r²SCAN run on tetragonal VNdO₄ finished: density of states within about 0.4 eV of the Fermi level = 0.474 states/eV per atom, spin polarisation near the Fermi level = 100 %, largest spin moment on one atom = 2.669 μB
PBEsol run on strontium lanthanum platinum phosphide SrLaPt₂P₂ in P6₃/mmc finished: density of states within about 0.4 eV of the Fermi level = 0.364 states/eV per atom
PBEsol run on iron iridium oxide FeIrO₄ in I4₁md, neutral missing iridium atom (VIr), 24-atom cell finished: density of states within about 0.4 eV of the Fermi level = 0.538 states/eV per atom, spin polarisation near the Fermi level = 8.18 %, net spin moment of the cell = 0.668 μB, largest spin moment on one atom = 1.636 μB
PBEsol run on Y3AgAl3Ge2 in P31m, neutral Ge vacancy, 27-atom cell finished: density of states within about 0.4 eV of the Fermi level = 0.449 states/eV per atom
PBEsol run on Pt7ZnSi2 in I4/mmm, neutral Si interstitial, 30-atom cell finished: density of states within about 0.4 eV of the Fermi level = 0.380 states/eV per atom
r²SCAN+SOC run on cobalt nickel germanide Co₃Ni₅Ge₈ in Pm finished: density of states within about 0.4 eV of the Fermi level = 0.357 states/eV per atom
optB86b-vdW run on La-Al-Bi compound La₆AlBi in P4/mmm finished: density of states within about 0.4 eV of the Fermi level = 1.266 states/eV per atom
LDA run on Rh2MoO6 in P42/mnm finished: density of states within about 0.4 eV of the Fermi level = 0.415 states/eV per atom
r²SCAN run on Ca-La-Zn compound Ca₃LaZn₈ in P3, neutral missing zinc atom (VZn) (site 1 of 4), 36-atom cell finished: density of states within about 0.4 eV of the Fermi level = 0.485 states/eV per atom
r²SCAN run on strontium lanthanum iron oxide Sr₂LaFe₃O₉ in P3̄m1 finished: density of states within about 0.4 eV of the Fermi level = 0.222 states/eV per atom, spin polarisation near the Fermi level = -10.25 %, largest spin moment on one atom = 3.495 μB [observed: Sr2LaFe3O9 (phase not stated): ordered moment 2.8 μB (for Fe, Fe5+ site, charge-ordered state, approximate, neutron diffraction)]
rVV10 run on tungsten titanium molybdenum telluride WTiMo₂Te₈ in P1, neutral titanium antisite on the molybdenum site (TiMo) (site 1 of 2), 24-atom cell (remark: doubtful: it relaxed to a cell whose proportions differ from the given one's by over 8%) finished: density of states within about 0.4 eV of the Fermi level = 0.689 states/eV per atom
PBEsol run on scandium germanide Sc₅Ge₃ in P6₃/mcm, hafnium-for-scandium substitution (HfSc) (8-fold site), 1 in 20 finished: density of states within about 0.4 eV of the Fermi level = 0.692 states/eV per atom
HSE06 run on Lu-Pt-Al compound LuPtAl in Pnma finished: density of states within about 0.4 eV of the Fermi level = 0.339 states/eV per atom
r²SCAN+SOC run on Ga3NAsSb in Cm finished: density of states within about 0.4 eV of the Fermi level = 0.093 states/eV per atom
PBEsol run on La-Y-Os compound LaYOs₄ in F4̄3m, lutetium-for-yttrium substitution (LuY), 1 in 4 finished: density of states within about 0.4 eV of the Fermi level = 1.089 states/eV per atom
r²SCAN run on yttrium rhodium platinum silicide YRhPtSi₂ in I4̄m2, neutral missing silicon atom (VSi), 25-atom cell finished: density of states within about 0.4 eV of the Fermi level = 0.469 states/eV per atom
rVV10 run on Nb₂NiS₄Te₂ in C2/m finished: density of states within about 0.4 eV of the Fermi level = 0.291 states/eV per atom
r²SCAN run on Pd-Au-Ag-Cu compound PdAuAgCu in P4mm finished: density of states within about 0.4 eV of the Fermi level = 0.305 states/eV per atom
r²SCAN+SOC run on tantalum sulfide TaS₂, arsenic-for-sulfur substitution (AsS) in a sheet, 1 in 24 finished: density of states within about 0.4 eV of the Fermi level = 0.431 states/eV per atom
HSE06 run on Mg-Hf-Ni-Zn compound MgHfNiZn in F4̄3m, indium-for-magnesium substitution (InMg), 1 in 8 finished: density of states within about 0.4 eV of the Fermi level = 0.367 states/eV per atom
r²SCAN+SOC run on Ba-Au-Sn compound BaAuSn in P6₃/mmc, bismuth-for-tin substitution (BiSn), 1 in 8 finished: density of states within about 0.4 eV of the Fermi level = 0.732 states/eV per atom
PBEsol run on scandium vanadium rhodium boride Sc₂VRh₅B₂ in P4/mbm, neutral scandium antisite on the rhodium site (Sc(Rh)) (14-fold site), 40-atom cell finished: density of states within about 0.4 eV of the Fermi level = 0.619 states/eV per atom, spin polarisation near the Fermi level = 17.59 %, net spin moment of the cell = 2.205 μB, largest spin moment on one atom = 0.703 μB
MS-B86bl run on Zr-Co-Ga compound Zr₆CoGa₂ in P6̄2m finished: density of states within about 0.4 eV of the Fermi level = 1.080 states/eV per atom
OFR2 run on tungsten vanadium oxide WV₂O₆ in P4₂/mnm finished: density of states within about 0.4 eV of the Fermi level = 0.434 states/eV per atom, spin polarisation near the Fermi level = 93.61 %, largest spin moment on one atom = 1.724 μB [observed: ordered moment 0.9 μB (for V, neutron powder diffraction)]
PBEsol run on Ba-Zn-Al compound Ba₂ZnAl₇ in P4̄m2, strontium-for-barium substitution (SrBa), 1 in 8 finished: density of states within about 0.4 eV of the Fermi level = 0.297 states/eV per atom
r²SCAN run on YRuIrSi2 in I-4m2 finished: density of states within about 0.4 eV of the Fermi level = 0.320 states/eV per atom
TM run on Ce-Ag-Cd compound CeAgCd₂ in Fm3̄m, neutral missing cerium atom (VCe), 32-atom cell finished: density of states within about 0.4 eV of the Fermi level = 1.082 states/eV per atom, spin polarisation near the Fermi level = 43.48 %, net spin moment of the cell = 6.844 μB, largest spin moment on one atom = 0.899 μB
HSE06 run on Cu-Zn-Sn compound Cu₁₄ZnSn in Amm2 finished: density of states within about 0.4 eV of the Fermi level = 0.230 states/eV per atom
HISS run on calcium rhodium nitride Ca₂RhN₂ in I4/mmm (remark: doubtful: the cells may be in different spin or electronic states, so their differences needn't come from the stated change) finished: density of states within about 0.4 eV of the Fermi level = 0.475 states/eV per atom
PBEsol run on calcium rhodium indium antimonide Ca₂Rh₄InSb₃ in C222, lead-for-antimony substitution (PbSb) (4-fold site), 1 in 9 finished: density of states within about 0.4 eV of the Fermi level = 0.590 states/eV per atom
PBEsol run on L21 InAu₂Hf finished: density of states within about 0.4 eV of the Fermi level = 0.314 states/eV per atom
rev-vdW-DF2 run on Ge₂TeSe₆ in C2/m finished: density of states within about 0.4 eV of the Fermi level = 0.313 states/eV per atom